Simulation summary

At the HSE06 level, the Nb(Al) defect in sodalite-type Ca4Al6O13 (sublattice concentration 1/12) shows a calculated widest gap near the Fermi level of 3.835 eV and a calculated gap between filled and empty levels of 1.733 eV.

According to DSH, the As(V) defect in rhombohedral Sr3V2O8 (R-3m, no. 166) (sublattice concentration 1/4) has a calculated widest gap near the Fermi level of 7.358 eV and a calculated gap between filled and empty levels of 7.358 eV. Experiment gives undoped Sr3V2O8 (R-3m) a band gap of 3.75 eV (powder, UV-vis diffuse reflectance).

According to DD-PBE0, the As(Mo) defect in α-MoO3 (12.5% As substitution) has a calculated widest gap near the Fermi level of 2.608 eV, a calculated gap between filled and empty levels of 2.608 eV, a net spin moment of the cell of 1 μB and a largest spin moment on one atom of 0.755 μB. In the lab, MoO3 (Pnma) shows a band gap of 3.1 eV (n-type).

According to BEEF-vdW, the Se(S) defect in tetragonal BeAg2GeS4 (I-4, no. 82) (3.12% Se substitution) has a calculated widest gap near the Fermi level of 1.639 eV and a calculated gap between filled and empty levels of 1.639 eV.